| compound | symmetry | system | observed | method | remark | result |
|---|---|---|---|---|---|---|
| cubic perovskite BaRuO<sub>3</sub> | Pm-3m | under uniaxial strain of +1% in the [111] direction | unstrained BaRuO3 (R-3m): volume 13.78 Å³/atom (diffraction) | SevenNet-0 (machine-learned potential) | - | atomic volume 13.5 Å³ per atom |
| InGa2AlO6 | R3 | +3% uniaxial strain along [1-100] | - | PBEsol | - | unit-cell parameter c 13.56 angstrom; density 6.100 g/cc; average distance from each atom to its closest neighbor 1.936 angstrom; min. In–1NN distance 2.080 angstrom; longest In–neighbour distance in the first coordination sphere 2.316 angstrom; ⟨ε<sub>⊥</sub>⟩ -0.909 % |
| hexagonal Ga<sub>3</sub>V<sub>3</sub>N<sub>8</sub> | P-6 | - | - | PBE | doubtful: the gap is so narrow that the bands may be crossed or inverted | theoretical E<sub>g</sub> 0.07 eV |
| orthorhombic Li<sub>3</sub>Ag<sub>2</sub>F<sub>5</sub> | Immm | biaxially strained by -0.8% in the (001) plane | - | PET-MAD-S 1.6 (machine-learned potential) | - | atomic volume 10.5 Å³ per atom |
| wurtzite AlAs | - | - | AlAs (cubic, F-43m): Debye temperature 417 K (300 K) | r2SCAN | - | Debye temperature derived from elastic moduli 402.0 K |
| tetragonal ordered Ta<sub>0.5</sub>Nb<sub>0.5</sub>Co<sub>3</sub> | P4/mmm | [110], [001] shear strain component = +1.8% | - | PBE | - | near-Fermi-level density of states (DOS, window half-width ≈ 0.2 eV) 1.017 states/eV per atom; total energy per atom referenced to zero strain 2.013 meV per atom; shear stress 2.984 GPa |
| cubic CsO<sub>4</sub>Cl | - | under uniaxial strain of +0.5% in the [110] direction | unstrained CsO4Cl (F-43m): volume 21.01 Å³/atom (diffraction) | MACE-MPA-0+D3(BJ) (machine-learned potential) | - | atomic volume 21.1 Å³ per atom |
| rhombohedral Ga<sub>7</sub>PAs<sub>6</sub> | R3m | - | - | PBE+D3(BJ) | - | conduction-band effective mass 0.03 m_0 |
| tetragonal ZnCdAl | P4mm | under uniaxial strain of -3% in the [110] direction | - | PBE+D3(BJ) | - | near-Fermi-level density of states (DOS, window half-width ≈ 0.2 eV) 0.281 states/eV per atom; average electron speed at the Fermi level 10.23 10⁵ m/s; total energy per atom referenced to zero strain 5.394 meV per atom; uniaxial stress σ (positive in tension) -3.222 GPa |
| trigonal Ge<sub>11</sub>Si | P3m1 | - | - | SevenNet-0 (machine-learned potential) | - | minimum optical phonon frequency ω<sub>min</sub> at the Γ point (imaginary modes negative) 27.20 cm-1 |
| ZrRuN2 | P4/mmm | - | - | PW91 | - | net magnetization 0.11 μB per atom |
| Sn2GeSiO8 | C2 | +1.5% biaxial strain in the (100) plane, other dimensions held | - | SevenNet-0 (machine-learned potential) | - | total energy per atom referenced to zero strain 0.607 meV per atom; ⟨σ<sub>∥</sub>⟩ (tension positive) 0.361 GPa |
| tetragonal Bi<sub>2</sub>O<sub>2</sub>Se | I4/mmm | biaxially strained by +3.6% in the (110) plane | unstrained Bi2O2Se (I4/mmm): volume 18.49 Å³/atom (diffraction) | PBE | - | atomic volume 20.6 Å³ per atom |
| CeRhAg2In3 | P-4m2 | - | - | MACE-MPA-0 (machine-learned potential) | - | minimum optical phonon frequency ω<sub>min</sub> at the Γ point (imaginary modes negative) 28.88 cm-1 |
| 4H-SiC | P63mc | started as P63mc (form 1) | - | GFN1-xTB (tight binding) | - | ΔE relative to P3m1 -488.8 meV per atom |
| monoclinic TaNbO<sub>5</sub> | Pm | at 12 GPa | - | RPBE | - | atomic volume 12.5 Å³ per atom |
| Mg3BiPAs2 | P-6m2 | - | - | MACE-MPA-0 (machine-learned potential) | - | modulus of rigidity (Hill average) 10.08 GPa; E<sub>Hill</sub> 28.01 GPa; elastic stiffness coefficient c<sub>11</sub> 64.11 GPa; elastic stiffness coefficient c<sub>12</sub> 52.18 GPa; elastic stiffness coefficient c<sub>13</sub> 10.34 GPa; elastic stiffness coefficient c<sub>33</sub> 107.6 GPa |
| rhombohedral TiSi<sub>4</sub>C<sub>5</sub> | R3m | - | - | r²SCAN+rVV10 | - | theoretical E<sub>g</sub> (direct) 1.673 eV |
| trigonal Pd<sub>3</sub>AuSn<sub>2</sub> | P-3m1 | - | - | LAK | - | near-Fermi-level density of states (DOS, window half-width ≈ 0.2 eV) 0.333 states/eV per atom |
| MoSTe | - | sheet, +1% biaxial strain in its plane | - | PBE | - | theoretical E<sub>g</sub> (direct) 1.315 eV |
| rock-salt ZrN | - | biaxially strained by -1.5% in the (001) plane | - | PET-MAD-S 1.6 (machine-learned potential) | without LO-TO splitting | maximum zone-center phonon frequency (no LO-TO splitting) 512 cm-1 |
| Ba2AgAuP2 | P-6m2 | - | - | PET-OMat-S (machine-learned potential) | - | minimum optical phonon frequency ω<sub>min</sub> at the Γ point (imaginary modes negative) 57.29 cm-1 |
| tetragonal AgO<sub>4</sub>I | I-42m | biaxially strained by -1% in the (001) plane | - | vdW-DF | - | total energy per atom referenced to zero strain 0.612 meV per atom; ⟨σ<sub>∥</sub>⟩ (tension positive) -0.596 GPa |
| rhombohedral Li<sub>2</sub>SbNbO<sub>6</sub> | R-3 | under uniaxial strain of +1% in the [11-20] direction | - | PBEsol | - | a 5.158 angstrom; unit-cell parameter c 13.68 angstrom; density 5.102 g/cc; average distance from each atom to its closest neighbor 1.976 angstrom; min. Nb–1NN distance 1.978 angstrom; longest Nb–neighbour distance in the first coordination sphere 1.984 angstrom |